Calculated properties

At the HSE level, InTeCl [Pm] shows a calculated Eg of 2.09 eV.
According to r2SCAN+rVV10, BaCdTe2 [Pnma] has an E_form of -1.28 eV per atom.
At the r²SCAN level, F18Si2Tl6Zr [P-31m] shows an E_form of -2.96 eV per atom.
According to r²SCAN, barium pyrosulfate [C2] has a calculated Eg of 5.79 eV.
According to r²SCAN, AsCuO6W [Pnma] has a density of 5.37 g cm⁻³ and a cohesive energy of the solid of 5.11 eV per atom.
According to HSE, CaCu2O2 [I4_1/amd] has a calculated Eg^dir of 2.81 eV, a density of 4.97 g cm⁻³ and an energy relative to competing phases of 44 meV atom⁻¹.
At the r²SCAN level, Zr4NiSi [P4/mcc] shows a site magnetic moment (max.) of 0.08 μ_B, a magnetisation μ0M of 0.07 T and a spin polarization ratio at the Fermi energy (absolute value) of 2 %.
At the r²SCAN level, ZrVP [Pnma] shows a density of 6.27 g cm⁻³, an energy relative to competing phases of -120 meV atom⁻¹, a cohesive energy of the solid of 5.80 eV per atom and a total density of states (TDOS) at EF of 0.44 per eV per atom.
At the PBEsol, at 300 K with vibrations level, Yb3AuIn3Ge2 [P-62m] shows a PBEsol volume at 300 K including vibrational effects of 22.51 Å3/atom. Experimentally, it has a volume of 22.77 Å³/atom (293 K, diffraction).
At the HSE level, double perovskite barium indium niobate shows a calculated Eg of 5.20 eV.
At the GGA-PBEsol level, Bi2CuZr6 [P-62m] shows a magnetization M of 0.00 Bohr magnetons per atom.
At the r²SCAN level, MgO6Si2Zn [P2_1/c] shows a density of 3.82 g cm⁻³ and a cohesive energy of the solid of 5.71 eV per atom.
At the r²SCAN level, HZO [P-4m2] shows a volume per atom of 11.2 Å3/atom.
At the r²SCAN level, Al5Pd [I4/mcm] shows a r2SCAN resistivity of a square wire of width 8 nm at 300 K of 19.8 μΩ cm.
According to r2SCAN+rVV10, Au5K [P6/mmm] has an E_form of -0.21 eV per atom.
According to r2SCAN+rVV10 (with r2SCAN's spin-orbit coupling added), Cu3K3P2 [Cmcm] (gap: own, wavelength: 589, thickness: 500) has a calculated offset of the smallest direct gap above the band gap in the presence of spin-orbit interaction of 0.10 eV.
At the GGA-PBEsol level, B1 yttrium monoselenide shows an electrical resistivity due to phonon scattering at 300 K along the least resistive direction of 28.33 μΩ cm, a ρ_max/ρ_min over crystal directions of 1.00, a phonon-limited electrical resistivity at 77 K from the Ziman formula of 5.75 μΩ cm, a phonon-limited (1/ρ)(dρ/dT) at T = 300 K of 0.35 % per K, an electron mean free time in the Drude model at 300 K of 4.1 fs and a PBEsol plasma energy of 6.53 eV.
At the r2SCAN+rVV10 level, BaMn2Sb2 [P-3m1] shows a site magnetic moment (max.) of 4.26 μ_B, a magnetisation μ0M of 0.00 T and an energy of the lowest non-ferromagnetic order relative to the ferromagnetic state of -203.8 meV per magnetic atom. Experimentally, BaMn2Sb2 (I4/mmm) has an ordered moment of 3.83 μB (for Mn, at 6 K, by neutron diffraction, on a single crystal).
According to r²SCAN, SnTh [Fm-3m] has an electron-phonon resistivity at 300 K of 35.7 μΩ cm.
According to r2SCAN+U, LiMnNi2O4 [Cmmm] has a magnetization M of 0.00 Bohr magnetons per atom.
According to r2SCAN+D4, Ga4GeS4Si [P3m1] (remark: or more) has a hole effective mass in the heaviest direction of 50 m0.
According to r²SCAN, Cu2Ge2MgZn [P4/nmm] has an electron-phonon resistivity at 300 K of 10.0 μΩ cm.
At the GGA-PBEsol level, Al3Ga2Pt3Si [Imm2] shows an E_form of -0.74 eV per atom.
According to DD-r2SCANH with spin-orbit coupling, lutetium oxyiodide [P4/nmm] has a DD-r2SCANH minimum direct gap minus fundamental gap of 0.24 eV.
According to r2SCAN+rVV10, Ga3LiNa2Te6 [Fdd2] has a max. Brillouin FOM (n⁷p²/ρv) of 872.2 10⁻⁹ m² s/kg, a mean refractive index change per unit pressure of 23.95 10⁻³ per GPa, a maximum stress-optic constant C of 155.6 per TPa and a highest AO figure of merit for longitudinal acoustic waves of 64.7 10⁻¹⁵ s³/kg.
According to r²SCAN, Ga4Ge3O12 [C2/m] has an E_form of -1.95 eV per atom.
At the HSE level, InRhF6 [R-3] shows a calculated Eg of 4.10 eV.
At the r²SCAN level, B4Nb3 [Immm] shows a density of 7.30 g cm⁻³, an energy relative to competing phases of -6 meV atom⁻¹, a cohesive energy of the solid of 7.13 eV per atom and a total density of states (TDOS) at EF of 0.28 per eV per atom. Experiment gives it a density of 7.3 g/cm³.
At the r2SCAN with spin-orbit coupling level, InNaSnTe4 [I-4] shows a single-axis share of the spin texture at the conduction band minimum in r²SCAN of 50 %, a CBM spin splitting (r2SCAN) of 3 meV, a fraction of the valence-band-edge spin texture along a single axis (r2SCAN) of 50 %, a VB-edge spin splitting Δv from r2SCAN of 119 meV and a ΔSO (r2SCAN+SOC) of 0.779 eV.
At the r2SCAN+rVV10 level, ZrSCl [Pmmn] shows a volume per atom of 22.4 Å3/atom.
At the r2SCAN+rVV10 level, Au2I5Li3 [C222_1] shows a density of 5.31 g cm⁻³, an energy relative to competing phases of 36 meV atom⁻¹ and a cohesive energy of the solid of 2.78 eV per atom.
At the HSE level, β-zirconium nitride bromide shows a calculated Eg of 2.39 eV.